[DFT-LDA] oxyvanite (V₃O₅), -3% biaxial strain in the (001) plane, other dimensions held: density of states within about 0.4 eV of the Fermi energy = 0.741 states/eV per atom, DOS spin polarization near E_F = 42.77 %, maximum site-projected spin moment = 1.197 μB [experiment: V3O5 (P2/c): ordered moment 1.28 μB (for V, the largest among four V sites, at 1.5 K, by neutron diffraction, on a powder)]
[DFT (PBEsol)] monoclinic EuZnAlP₂ (P2₁/m) (remark: doubtful): density of states within about 0.4 eV of the Fermi energy = 0.487 states/eV per atom, DOS spin polarization near E_F = 45.35 %
[PBE+D3] monoclinic As (C2/m): density of states within about 0.4 eV of the Fermi energy = 0.385 states/eV per atom, modulus of rigidity (Hill average) = 40.29 GPa, Young's modulus E in the Hill approximation = 103.7 GPa, Poisson's ratio from the Hill-averaged bulk and shear moduli = 0.287 [experiment: As (R-3m): Young's modulus 39 GPa]
[rev-vdW-DF2] orthorhombic ZrMo₃S₈ (Pmm2), +2.4% biaxial strain in the (010) plane, other dimensions held (remark: doubtful: the average over energy may be far from the value at the Fermi level itself, and can even change the other way): density of states within about 0.4 eV of the Fermi energy = 0.313 states/eV per atom
[DFT-LDA] cubic MgZnPt₆O₈ (Pm3̄) (remark: doubtful): density of states within about 0.4 eV of the Fermi energy = 0.310 states/eV per atom
[r2SCAN meta-GGA] monoclinic WO₂ (P2₁/c): density of states within about 0.4 eV of the Fermi energy = 0.158 states/eV per atom
[GFN1-xTB (tight binding)] orthorhombic NbMo₃S₈ (Pmm2), +4.5% shear strain between [100] and [001] (remark: doubtful: it relaxed to a cell whose proportions differ from the given one's by over 8%): density of states within about 0.4 eV of the Fermi energy = 0.313 states/eV per atom, elastic strain energy = 5.548 meV per atom, shear stress = 2.283 GPa
[DFT (PBEsol)] FePt6Si (P4/mmm): density of states within about 0.4 eV of the Fermi energy = 0.757 states/eV per atom, maximum site-projected spin moment = 3.297 μB
[DFT (PBEsol)] trigonal ZrMoN₂ (P3m1): density of states within about 0.4 eV of the Fermi energy = 0.405 states/eV per atom
[MS2] klockmannite CuSe (P6₃/mmc): density of states within about 0.4 eV of the Fermi energy = 0.335 states/eV per atom
[r2SCAN meta-GGA] trigonal Au₂In₆Sn (P3̄m1) (remark: doubtful): density of states within about 0.4 eV of the Fermi energy = 0.309 states/eV per atom
[DFT (PBE)] hexagonal HfZrPd₂Al₂ (P6̄2m), on the lattice of HfZrNi2Al2: density of states within about 0.4 eV of the Fermi energy = 0.464 states/eV per atom
[r2SCAN meta-GGA] trigonal PbSi₅Ge₆ (P3m1), +1.5% uniaxial strain along [0001]: density of states within about 0.4 eV of the Fermi energy = 0.119 states/eV per atom, elastic strain energy = 2.187 meV per atom, uniaxial normal stress (compression negative) = 2.194 GPa
[DFT (PBEsol)] monoclinic CoPt₃Ni₄Si₈ (Cm), -1% uniaxial strain along [001]: density of states within about 0.4 eV of the Fermi energy = 0.277 states/eV per atom, elastic strain energy = 0.774 meV per atom, uniaxial normal stress (compression negative) = -1.864 GPa
[r2SCAN meta-GGA] monoclinic HfW₂TiO₈ (P2/m), +2.4% biaxial strain in the (001) plane: density of states within about 0.4 eV of the Fermi energy = 0.571 states/eV per atom, elastic strain energy = 10.46 meV per atom, half-trace of the in-plane stress tensor (compression negative) = 5.982 GPa
[DFT (PBE)] monoclinic MoCr₃O₈ (P2/m): density of states within about 0.4 eV of the Fermi energy = 0.320 states/eV per atom, DOS spin polarization near E_F = 66.19 %, maximum site-projected spin moment = 2.497 μB
[optB88-vdW] Ta3NbTi2C6 (C2): density of states within about 0.4 eV of the Fermi energy = 0.320 states/eV per atom
[DFT (PBE)] tetragonal Mn₂PtZn (P4/mmm): density of states within about 0.4 eV of the Fermi energy = 0.764 states/eV per atom, maximum site-projected spin moment = 3.552 μB
[PBE+D3(BJ)] hexagonal AlB₅P₆ (P6̄2m) (remark: doubtful): density of states within about 0.4 eV of the Fermi energy = 0.060 states/eV per atom
[PBE+D3(BJ)] orthorhombic TaWSe₄ (Pmmn) (remark: doubtful): density of states within about 0.4 eV of the Fermi energy = 0.450 states/eV per atom
[DFT (PBEsol)] TiCoSi (Pnma), +1.2% shear strain between [100] and [010]: density of states within about 0.4 eV of the Fermi energy = 0.766 states/eV per atom, elastic strain energy = 0.770 meV per atom, shear stress = 1.614 GPa
[RPBE] orthorhombic Mg₁₀AlAs (Amm2), +2.4% uniaxial strain along [010], other dimensions held: density of states within about 0.4 eV of the Fermi energy = 0.385 states/eV per atom
[DFT-LDA] trigonal Cu₃Zn₃OS₅ (P3m1): density of states within about 0.4 eV of the Fermi energy = 0.229 states/eV per atom
[DFT (PBEsol)] tetragonal Co₃NiSi₈ (I4/mmm), +0.75% biaxial strain in the (001) plane: density of states within about 0.4 eV of the Fermi energy = 0.264 states/eV per atom, elastic strain energy = 0.902 meV per atom, half-trace of the in-plane stress tensor (compression negative) = 1.681 GPa
[DFT-LDA] HfZrNb2O8 (P-4m2), +3% biaxial strain in the (001) plane, other dimensions held (remark: doubtful): density of states within about 0.4 eV of the Fermi energy = 0.500 states/eV per atom
[PBE+D3(BJ)] trigonal WMo₂ReS₈ (P3m1): density of states within about 0.4 eV of the Fermi energy = 0.257 states/eV per atom, DOS spin polarization near E_F = 6.98 %, maximum site-projected spin moment = 0.159 μB
[r2SCAN meta-GGA] cubic V₄GaO₈ (F4̄3m): density of states within about 0.4 eV of the Fermi energy = 0.590 states/eV per atom
[DFT (PBEsol)] orthorhombic Si₇Ge₃Sn₄ (Imm2), +0.5% uniaxial strain along [010]: density of states within about 0.4 eV of the Fermi energy = 0.107 states/eV per atom, elastic strain energy = 0.208 meV per atom, uniaxial normal stress (compression negative) = 0.465 GPa
[AM05] Pd3P (Pnma), -1.6% uniaxial strain along [010]: density of states within about 0.4 eV of the Fermi energy = 0.381 states/eV per atom
[DFT (PBEsol)] hexagonal Sr₅Bi₃ (P6₃/mcm): density of states within about 0.4 eV of the Fermi energy = 0.324 states/eV per atom
[PBE+D3(BJ)] monoclinic NbW₃Se₅Te₃ (Cm), +3% biaxial strain in the (100) plane, other dimensions held (remark: doubtful): density of states within about 0.4 eV of the Fermi energy = 0.286 states/eV per atom
[r2SCAN meta-GGA] simple cubic Ge: density of states within about 0.4 eV of the Fermi energy = 0.449 states/eV per atom, maximum zone-centre vibrational frequency of the computational cell = 138.7 1/cm